Computed values

Bi2O2Se (space group I4/mmm) was studied in PET-OMAD-S (machine-learned potential), where its elastic constant C44 equals 11.16 GPa.

Within CHGNet 0.3.0 (machine-learned potential), WN (space group P63mc) is found to have an elastic constant C44 of 21.54 GPa, a Poisson's ratio (Hill average) of 0.431, a longitudinal speed of sound in a polycrystal of 4.761 km/s, a transverse speed of sound in a polycrystal of 1.656 km/s and an elastic Debye temperature of 245.5 K.

Within PET-OMat-S+D3(BJ) (machine-learned potential), ordered InTe0.5Se0.5 (space group R3m) is found to have an elastic constant C44 of 8.90 GPa and a Poisson's ratio (Hill average) of 0.292.

MnCl2 (space group R-3m) (on the lattice of CoCl2) was studied in r²SCAN+rVV10, where its elastic constant C44 equals 10.71 GPa, its largest spin moment on one atom equals 4.403 μB and its Poisson's ratio (Hill average) equals 0.316.

TiNi2Al (space group Fm-3m) was studied in DFT-PBEsol, where its elastic constant C44 equals 105.7 GPa, its Poisson's ratio (Hill average) equals 0.326, its longitudinal speed of sound in a polycrystal equals 6.540 km/s, its transverse speed of sound in a polycrystal equals 3.323 km/s and its elastic Debye temperature equals 479.4 K. As measured, TiNi2Al (Fm-3m) has a Debye temperature of 411 K (calorimetric, low-temperature specific heat).

Zn4GeSiO8 (space group I-4) was studied in SevenNet-l3i5 (machine-learned potential), where its elastic constant C44 equals 60.32 GPa, its Poisson's ratio (Hill average) equals 0.350, its longitudinal speed of sound in a polycrystal equals 6.163 km/s, its transverse speed of sound in a polycrystal equals 2.961 km/s and its elastic Debye temperature equals 430.5 K.

Within SevenNet-0 (machine-learned potential), TaNbN (space group P4/nmm) is found to have an elastic constant C44 of 46.68 GPa.

Within MACE-MPA-0 (machine-learned potential), Mg3HgSeSTe2 (space group P3m1) is found to have an elastic constant C44 of 12.65 GPa.

Within DFT-PBE, face-centered cubic Pt is found to have an elastic constant C44 of 65.66 GPa. When Pt (Fm-3m) is measured, the C44 is 76.5 GPa (single crystal, 300 K).

fcc Rh was studied in DFT-PBE, where its elastic constant C44 equals 187.1 GPa. When it is measured, the C44 is 184 GPa (single crystal).

Ba3ZrRu2O9 (space group P4/mmm) was studied in MACE-MPA-0 (machine-learned potential), where its elastic constant C44 equals 73.88 GPa, its Poisson's ratio (Hill average) equals 0.302, its longitudinal speed of sound in a polycrystal equals 6.147 km/s, its transverse speed of sound in a polycrystal equals 3.277 km/s and its elastic Debye temperature equals 450.7 K.

Within PET-OMat-S (machine-learned potential), MnFeCoNi9 (space group P4mm) is found to have an elastic constant C44 of 131.1 GPa, a Poisson's ratio (Hill average) of 0.276, a longitudinal speed of sound in a polycrystal of 5.845 km/s, a transverse speed of sound in a polycrystal of 3.254 km/s and an elastic Debye temperature of 484.4 K.

ZnAl2SnO6 (space group P-3m1) was studied in PBE+D3(BJ) (remark: doubtful), where its elastic constant C44 equals 42.35 GPa and its Poisson's ratio (Hill average) equals 0.251.

ordered In0.5Ga0.5Sb (space group P3m1) was studied in DFT-PBE (remark: doubtful), where its elastic constant C44 equals 18.46 GPa, its Poisson's ratio (Hill average) equals 0.260, its Vickers hardness (empirical estimate) equals 3.402 GPa, its longitudinal speed of sound in a polycrystal equals 3.606 km/s, its transverse speed of sound in a polycrystal equals 2.053 km/s and its elastic Debye temperature equals 211.3 K.

YNb (space group P-6m2) was studied in PET-OMAD-S (machine-learned potential), where its elastic constant C44 equals 20.00 GPa, its Poisson's ratio (Hill average) equals 0.424, its longitudinal speed of sound in a polycrystal equals 3.895 km/s, its transverse speed of sound in a polycrystal equals 1.417 km/s and its elastic Debye temperature equals 169.6 K.

TiGaAl2Sb4 (space group P-4m2) was studied in PET-OMat-S (machine-learned potential), where its elastic constant C44 equals 14.91 GPa.

Within SevenNet-0 (machine-learned potential), Nb2AgCu3 (space group P3m1) is found to have an elastic constant C44 of 35.28 GPa and a Poisson's ratio (Hill average) of 0.436.

Ga3Al2PAs4 (space group R3m) was studied in GFN1-xTB (tight binding), where its elastic constant C44 equals 27.22 GPa.

Within Stillinger-Weber (force field), Cd3ZnSe2Te2 (space group P3m1) is found to have an elastic constant C44 of 19.15 GPa, a Poisson's ratio (Hill average) of 0.305, a longitudinal speed of sound in a polycrystal of 3.664 km/s, a transverse speed of sound in a polycrystal of 1.941 km/s and an elastic Debye temperature of 209.8 K.

Li6CS (space group P-6m2) was studied in PET-OMat-S (machine-learned potential), where its elastic constant C44 equals 19.11 GPa, its Poisson's ratio (Hill average) equals 0.343, its longitudinal speed of sound in a polycrystal equals 6.301 km/s, its transverse speed of sound in a polycrystal equals 3.084 km/s and its elastic Debye temperature equals 446.8 K.

Within DFT-PBEsol, B2 AuMg is found to have an elastic constant C44 of 58.93 GPa, a Poisson's ratio (Hill average) of 0.341, a longitudinal speed of sound in a polycrystal of 3.610 km/s, a transverse speed of sound in a polycrystal of 1.775 km/s and an elastic Debye temperature of 229.7 K.

ordered Hf0.2Zr0.8N (space group I4/m) was studied in PET-OMat-S (machine-learned potential), where its elastic constant C44 equals 102.5 GPa, its Poisson's ratio (Hill average) equals 0.270, its longitudinal speed of sound in a polycrystal equals 6.994 km/s, its transverse speed of sound in a polycrystal equals 3.923 km/s and its elastic Debye temperature equals 567.2 K.

HfSnSSe3 (space group P3m1) was studied in PET-OMat-S+D3(BJ) (machine-learned potential), where its elastic constant C44 equals 12.98 GPa and its Poisson's ratio (Hill average) equals 0.237.

Within PET-MAD-S 1.6 (machine-learned potential), HfZr2V2N5 (space group R-3m) is found to have an elastic constant C44 of 178.8 GPa, a Poisson's ratio (Hill average) of 0.266, a longitudinal speed of sound in a polycrystal of 7.199 km/s, a transverse speed of sound in a polycrystal of 4.066 km/s and an elastic Debye temperature of 611.8 K.

TiHf3C3N (space group R3m) was studied in SevenNet-0 (machine-learned potential), where its elastic constant C44 equals 146.4 GPa.

Cu (space group Fm-3m) was studied in DFT-PBE, where its elastic constant C44 equals 78.05 GPa. Experimentally, Cu (Fm-3m) has a C44 of 75.3 GPa (fcc, single crystal, 298 K).

Within MACE-MPA-0 (machine-learned potential), FeIr2Ni4Ge (space group P4/mmm) is found to have an elastic constant C44 of 124.2 GPa.

Within DFT-PBEsol, CsCl-type RuAl is found to have an elastic constant C44 of 136.4 GPa, a Poisson's ratio (Hill average) of 0.277, a longitudinal speed of sound in a polycrystal of 6.806 km/s, a transverse speed of sound in a polycrystal of 3.782 km/s and an elastic Debye temperature of 530.0 K. Measurements on it find a Poisson's ratio of 0.28 (polycrystal, experimental column of Table 8).

Within Stillinger-Weber (force field), HgZnSeTe (space group P3m1) is found to have an elastic constant C44 of 20.05 GPa, a Poisson's ratio (Hill average) of 0.346, a longitudinal speed of sound in a polycrystal of 3.380 km/s, a transverse speed of sound in a polycrystal of 1.642 km/s and an elastic Debye temperature of 181.5 K.

Within PBE+D3(BJ), ordered Sn0.5Ge0.25Si0.25 (space group P-4m2) (remark: doubtful) is found to have an elastic constant C44 of 39.21 GPa, a Poisson's ratio (Hill average) of 0.241, a Vickers hardness (empirical estimate) of 4.713 GPa, a longitudinal speed of sound in a polycrystal of 4.289 km/s, a transverse speed of sound in a polycrystal of 2.505 km/s and an elastic Debye temperature of 271.7 K.

Within PET-OMat-S (machine-learned potential), Y3Sc3AlN7 (space group R3m) is found to have an elastic constant C44 of 115.8 GPa.

GaB2N2P (space group P3m1) was studied in MACE-MPA-0 (machine-learned potential), where its elastic constant C44 equals 89.04 GPa, its Poisson's ratio (Hill average) equals 0.301, its Vickers hardness (empirical estimate) equals 13.81 GPa, its longitudinal speed of sound in a polycrystal equals 8.627 km/s, its transverse speed of sound in a polycrystal equals 4.604 km/s and its elastic Debye temperature equals 719.3 K.